When Mg2Zn3O5 [R3m] is calculated with GGA-PBEsol, the heat of formation is -2.0 eV per atom.
We ran r²SCAN+D4 on In6Se3Te2S [Cm] and found that its heat of formation is -0.6 eV per atom.
We ran PET-OMat-S+D3(BJ) (machine-learned potential) on MoW2Se3Te3 [Cm] and found that its heat of formation is -0.3 eV per atom.
When GaAlNP [Pmc2_1] is calculated with GGA-PBEsol, the heat of formation is -0.6 eV per atom.
When CuAg3O2 [Ibam] is calculated with GGA-PBE, the heat of formation is -0.1 eV per atom.
When TiMoN2 [P-3m1] is calculated with SevenNet-0 (machine-learned potential), the heat of formation is -1.0 eV per atom.
We ran PET-OMAD-S (machine-learned potential) on WAsBr [Pm] (remark: doubtful: it includes the strain energy of another functional's geometry) and found that its heat of formation is 0.0 eV per atom.
We ran DFT-LDA on TaNbC2 [P-6m2] and found that its heat of formation is -0.4 eV per atom.
We ran DFT-LDA on a two-dimensional crystal of HfSnS2Se2 [Pm] (number of layers: 1) and found that its heat of formation is -0.9 eV per atom.
We ran GGA-PBEsol on K4PbO4 [P-1] and found that its heat of formation is -1.3 eV per atom.
We ran GGA-PBEsol on InGaAsSb [Cm] and found that its heat of formation is -0.1 eV per atom.
We ran GGA-PBEsol on CoNiAl2 [P2_1] and found that its heat of formation is -0.5 eV per atom.
We ran GGA-PBEsol on L10 NiFe [P4/mmm] and found that its heat of formation is -0.1 eV per atom.
When Ta2NbN3 [P-62m] is calculated with SevenNet-0 (machine-learned potential), the heat of formation is -1.0 eV per atom.
We ran optB88-vdW on a two-dimensional crystal of W2MoS6 [Cm] (number of layers: 1) (remark: doubtful: it includes the strain energy of another functional's geometry) and found that its heat of formation is -1.0 eV per atom.
When Bi2Sb2STe5 [Pm] is calculated with r²SCAN+D3(BJ) (remark: doubtful: it includes the strain energy of another functional's geometry), the heat of formation is -0.2 eV per atom.
We ran GGA-PBE on SnGeSeTe [Cm] (remark: doubtful: it includes the strain energy of another functional's geometry) and found that its heat of formation is -0.2 eV per atom.
When Ga5P4As [Cm] is calculated with GGA-PBE, the heat of formation is -0.4 eV per atom.
We ran PET-OMAD-S (machine-learned potential) on BaSrCd2 [Fm-3m] and found that its heat of formation is -0.3 eV per atom.
When ThRu2Ge2 [I4/mmm] is calculated with r²SCAN+rVV10, the heat of formation is -0.8 eV per atom.
When alpha-Si3N4 [P31c] is calculated with GGA-PBE (remark: doubtful: it includes the strain energy of another functional's geometry), the heat of formation is -1.1 eV per atom. In experiments on it, the formation enthalpy is -828.9 kJ/mol (α).
We ran r²SCAN on Hf2TaNb2C5 [C2/m] and found that its heat of formation is -0.9 eV per atom.
When IrPtSi2 [Pmn21] is calculated with GGA-PBE (remark: doubtful: it includes the strain energy of another functional's geometry), the heat of formation is -0.7 eV per atom.
We ran GGA-PBE on MnFePtCo [P4mm] and found that its heat of formation is -0.2 eV per atom.
We ran GGA-PBE on WPtPd [Imm2] (remark: doubtful: it includes the strain energy of another functional's geometry) and found that its heat of formation is -0.2 eV per atom.
When Ti5C2N3 [Immm] is calculated with GGA-PBE, the heat of formation is -1.4 eV per atom.
When Pb2STe [R-3m] is calculated with PET-OMat-S (machine-learned potential), the heat of formation is -0.5 eV per atom.
We ran GGA-PBE on SiGe3O8 [P3m1] and found that its heat of formation is -1.7 eV per atom.
We ran GGA-PBEsol on Zr4As5P3 [Pm] and found that its heat of formation is -1.0 eV per atom.
When CsLaSi4 [C222_1] is calculated with GGA-PBE (remark: doubtful: it includes the strain energy of another functional's geometry), the heat of formation is -0.1 eV per atom.
We ran GGA-PBE on HfZr2N3 [I4/mmm] and found that its heat of formation is -1.8 eV per atom.
We ran r²SCAN on In2O3 [Pbcn] and found that its heat of formation is -1.8 eV per atom. As measured, In2O3 (Ia-3) has a formation enthalpy of -1.919 eV/atom (298 K, Kubaschewski thermochemical tables).